DFT results

Formula & Space group & Case & Theory & Remark & Result & experiment \\
\hline
Cs$_2$GeF$_2$Cl$_4$ & I4/mmm & +3% biaxial strain in the (001) plane & DD-PBE0 & - & computed E$_g$ (direct) 7.030 eV & - \\
Mg$_4$HgS$_2$Se$_3$ & R3m & +1.2% shear strain between [11-20] and [0001] & DFT-PBEsol & - & computed E$_g$ (direct) 0.779 eV & - \\
AgCNS & C2/c & - & DFT (LDA) & doubtful: it relaxed to a cell whose proportions differ from the given one's by over 8% & computed E$_g$ (direct) 2.258 eV & - \\
CsTiO6Cl & P312 & -1.2% biaxial strain in the (0001) plane & DFT-PBEsol & - & computed E$_g$ (direct) 1.494 eV & - \\
CaZnP & C2/m & - & GW (G0W0 from r2SCAN) & - & computed E$_g$ (direct) 1.575 eV & - \\
CoPS & Pmn2$_1$ & -2% uniaxial strain along [100] & DFT-HSE06 & - & computed E$_g$ (direct) 1.695 eV; E(ε) − E(0) 4.272 meV per atom; σ$_{uniaxial}$ (tensile > 0) -5.116 GPa & - \\
YAl$_3$N$_4$ & I$\bar{4}$2m & on the lattice of YGa3N4 & DFT-HSE06 & - & computed E$_g$ (direct) 4.132 eV & - \\
Al$_3$P$_2$As & I$\bar{4}$m2 & - & vdW-DF-cx & - & computed E$_g$ (direct) 1.831 eV & - \\
InAl$_4$P$_4$As & R3m & - & DD-RSH-CAM+SOC & - & computed E$_g$ (direct) 2.825 eV & - \\
Ga$_3$AlBP$_5$ & R3m & -1.5% uniaxial strain along [11-20] & DFT-HSE06 & - & computed E$_g$ (direct) 1.506 eV; E(ε) − E(0) 2.008 meV per atom; σ$_{uniaxial}$ (tensile > 0) -2.314 GPa & - \\
InAl$_2$P$_2$N & Imm2 & - & DFT-HSE06 & - & computed E$_g$ (direct) 1.777 eV & - \\
Sr2SbSnP & P21/m & - & evGW@r2SCAN & - & computed E$_g$ (direct) 1.454 eV & - \\
Ag$_2$InGaSe$_2$Te$_2$ & C2 & +3% biaxial strain in the (001) plane, other dimensions held & DFT-PBEsol & doubtful: the gap is so narrow that the bands may be crossed or inverted & computed E$_g$ (direct) 0.048 eV & - \\
Mg$_3$TaN$_3$ & Cmcm & +2% biaxial strain in the (100) plane & DFT-r2SCAN & - & computed E$_g$ (direct) 0.159 eV & - \\
CaMgSeS & Amm2 & - & r2SCANh & - & computed E$_g$ (direct) 3.802 eV & - \\
InGaSb$_2$O$_8$ & P$\bar{1}$ & - & TPSSh & - & computed E$_g$ (direct) 2.157 eV & - \\
Ga$_2$AlN$_3$ & Imm2 & - & M06 & - & computed E$_g$ (direct) 4.439 eV & Ga2AlN3 (alloy, P63mc): band gap = 4.09 eV (film, photoluminescence peak) \\
Rb$_3$YI$_6$ & R$\bar{3}$ & - & DFT-HSE06 & - & computed E$_g$ (direct) 4.636 eV; Voigt–Reuss–Hill shear modulus 3.35 GPa; aggregate Young's modulus Y (VRH) 8.92 GPa; C11 15.04 GPa; C12 8.07 GPa; C13 6.21 GPa & - \\
CdPtH$_6$ & R$\bar{3}$ & on the lattice of PdPtH6 & DFT-HSE06 & - & computed E$_g$ (direct) 3.403 eV & - \\
Sn$_2$HfGeN$_4$ & Cm & - & DFT-HSE06 & - & computed E$_g$ (direct) 2.258 eV & - \\
Mg$_4$ZnS$_5$ & I$\bar{4}$m2 & - & PBE0 & - & computed E$_g$ (direct) 4.835 eV & - \\
SnSi$_5$ & I$\bar{4}$m2 & at 1.5 GPa & SCAN0 & - & computed E$_g$ (direct) 1.741 eV & - \\
Pb$_2$CdSnSe$_4$ & R3m & +0.8% uniaxial strain along [0001] & DFT-HSE06 & - & computed E$_g$ (direct) 0.690 eV; E(ε) − E(0) 0.259 meV per atom; σ$_{uniaxial}$ (tensile > 0) 0.394 GPa & - \\
Cs$_2$S & Fm$\bar{3}$m & - & DFT-HSE06 & - & computed E$_g$ (direct) 3.474 eV & - \\